As measured, TiRu (Pm-3m) at ambient pressure has a volume of 14.47 Å³/atom (diffraction). At the DFT (PBE) level, B2 TiRu [Pm-3m] (under 1.5 GPa pressure) shows a cell volume per atom of 15 Å3/atom.

According to PET-OMat-S (machine-learned potential), Zr10Sn7 [P-31m] has a cell volume per atom of 23 Å3/atom.

According to DFT-LDA, rhombohedral ordered SnS0.2Se0.8 [R-3m] has a cell volume per atom of 25 Å3/atom.

According to r2SCAN meta-GGA, tetragonal Sr2AlTaO6 (strontium aluminum tantalate) [P4/mmm] has a cell volume per atom of 12 Å3/atom.

At the PW91 level, trigonal RuPtNiSi6 [P3m1] shows a cell volume per atom of 15 Å3/atom.

At the PET-MAD-S 1.6 (machine-learned potential) level, tetragonal ZrNbN2 [I4_1/amd] shows a cell volume per atom of 11 Å3/atom.

According to MACE-MPA-0 (machine-learned potential), SnSiC2 [P-4m2] has a cell volume per atom of 13 Å3/atom.

According to DFT (PBE), Cr3CBi [Cmcm] has a cell volume per atom of 14 Å3/atom.

According to rev-vdW-DF2, trigonal Al3B3N5P [P3m1] (remark: doubtful: the cell's symmetry or starting geometry may have kept it from a lower structure) has a cell volume per atom of 12 Å3/atom.

According to MACE-MPA-0 (machine-learned potential), monoclinic In4Ga2P3As3 [Cm] (uniaxial [001] strain of -1.5%) has a cell volume per atom of 26 Å3/atom.

At the MACE-MPA-0 (machine-learned potential) level, rhombohedral Hg2PF [R3m] shows a cell volume per atom of 25 Å3/atom.

According to DFT (PBE), rhombohedral Ag2FBr [R-3m] has a cell volume per atom of 19 Å3/atom.

Experiment gives TlCl (Pm-3m) a volume of 29.68 Å³/atom (diffraction). At the DFT (PBE) level, cubic TlCl (thallium chloride) [Fm-3m] shows a cell volume per atom of 35 Å3/atom.

According to PET-OMat-S (machine-learned potential), tetragonal Co2NiSi6 [I4/mmm] (+1% (001) biaxial strain) has a cell volume per atom of 13 Å3/atom.

According to PBE+D3(BJ), trigonal Bi3Sb3Te4Se2 [P3m1] has a cell volume per atom of 31 Å3/atom.

According to PBE+D3(BJ), monoclinic ordered MoSe1.75Te0.25 [Pm] (+3% (001) biaxial strain) has a cell volume per atom of 21 Å3/atom.

According to DFT (PBEsol), hexagonal InGa3C3 [P-6m2] (remark: doubtful) has a cell volume per atom of 14 Å3/atom.

At the Stillinger-Weber (force field) level, Cd5Hg3S7Se [R3m] (+3% uniaxial strain along [0001]) shows a cell volume per atom of 26 Å3/atom.

At the MACE-MPA-0 (machine-learned potential) level, orthorhombic Hf2SnSiO8 [Cmm2] (-0.75% (010) biaxial strain) shows a cell volume per atom of 11 Å3/atom.

Experiment gives MnBi2Te4 (R-3m) a volume of 31.69 Å³/atom (diffraction). At the PBE+D3(BJ) level, rhombohedral MnBi2Te4 [R-3m] (remark: not the ground state) shows a cell volume per atom of 31 Å3/atom.

According to DFT (PBE), tetragonal NaLaVO4 [I4mm] (↑↓↑↓ spin stacking of (101) planes) has a cell volume per atom of 13 Å3/atom.

According to DFT (PBEsol), orthorhombic NaLaSi4 [Pmmm] has a cell volume per atom of 21 Å3/atom.

At the r2SCAN meta-GGA level, rhombohedral Hf4TiC2N3 [R3m] (uniaxial [0001] strain of +0.75%) shows a cell volume per atom of 12 Å3/atom.

At the DFT (PBE) level, monoclinic In3SbSeTe5 [Cm] shows a cell volume per atom of 33 Å3/atom.

Measurements on unstrained BaSe (Fm-3m) find a volume of 35.94 Å³/atom (diffraction). According to PET-OMAD-S (machine-learned potential), rock-salt BaSe [Fm-3m] (+0.75% biaxial strain in the (001) plane) has a cell volume per atom of 36 Å3/atom.

According to PET-OMat-S (machine-learned potential), rhombohedral Ta4Nb3C7 [R3m] (-1% (0001) biaxial strain) has a cell volume per atom of 11 Å3/atom.

At the DFT (PBEsol) level, orthorhombic PtNiSi2 [Pmn2_1] (uniaxial [010] strain of +0.5%) shows a cell volume per atom of 13 Å3/atom.

At the GFN1-xTB (tight binding) level, trigonal ordered NbS0.5Se1.5 [P3m1] shows a cell volume per atom of 17 Å3/atom.

At the DFT (PBEsol) level, tetragonal Fe7CoPdNi5 [P4mm] (-1% (001) biaxial strain) shows a cell volume per atom of 11 Å3/atom.

Experiment gives unstrained GdCu5 (P6/mmm) a volume of 14.93 Å³/atom (diffraction). At the SevenNet-0 (machine-learned potential) level, hexagonal GdCu5 [P6/mmm] (uniaxial [11-20] strain of -1%) shows a cell volume per atom of 15 Å3/atom.

At the DFT (PBEsol) level, chalcopyrite copper gallium telluride shows a cell volume per atom of 27 Å3/atom.

At the r2SCAN meta-GGA level, CsBiRe2O8 [P-3m1] (+1.5% biaxial strain in the (0001) plane) shows a cell volume per atom of 22 Å3/atom.